DFT results

hybrid DFT (HSE06) predicts that Al2O5Sr2 [#61] has a total (electronic + ionic) dielectric constant of 10.5.
r2SCANh gives As2GaK2Na [#72] a total (electronic + ionic) dielectric constant of 11.5.
DFT (r2SCAN) gives γ-Ca2GeO4 a total (electronic + ionic) dielectric constant of 7.8.
r2SCANh gives Cs2Ti5O11 [C2/m] a total (electronic + ionic) dielectric constant of 16.9.
DFT (r2SCAN) gives GaMg2O6Sb [#146] a total (electronic + ionic) dielectric constant of 10.1.
r2SCANh predicts that Ruddlesden–Popper Sr3Ti2O7 [I4/mmm] has a total (electronic + ionic) dielectric constant of 117.6. Experiment gives Sr3Ti2O7 (I4/mmm) a static permittivity of 57.9 (Ruddlesden-Popper n=2, ceramic, 300 K, dielectric measurement).
DFT (r2SCAN) predicts that InAl7N8 [Cm] has a total (electronic + ionic) dielectric constant of 8.6.
r2SCANh gives Li2Se4SiZn [#82] a total (electronic + ionic) dielectric constant of 7.5.
hybrid DFT (HSE06) gives ZnSb2O4 [P42/mbc] a total (electronic + ionic) dielectric constant of 10.2.
r2SCANh gives tetragonal spinel LiZnNbO4 [P4322] a total (electronic + ionic) dielectric constant of 15.7. In experiments on it, the static permittivity is 14.6 (powder, microwave resonance at 8.7 GHz).
r2SCAN+rVV10 predicts that antifluorite K2Te has a total (electronic + ionic) dielectric constant of 5.4.
HSEsol gives AsBa2Cl [#166] a total (electronic + ionic) dielectric constant of 14.8.
DFT (r2SCAN) predicts that AlB6O18Sr6Y [#148] has a total (electronic + ionic) dielectric constant of 10.2.
r2SCANh gives B2O5Sr2 [#14] a total (electronic + ionic) dielectric constant of 7.2.
hybrid DFT (HSE06) predicts that BrKO4 [#88] has a total (electronic + ionic) dielectric constant of 6.2.
DFT (r2SCAN) predicts that CdCu2Se4Si [#31] has a total (electronic + ionic) dielectric constant of 10.6.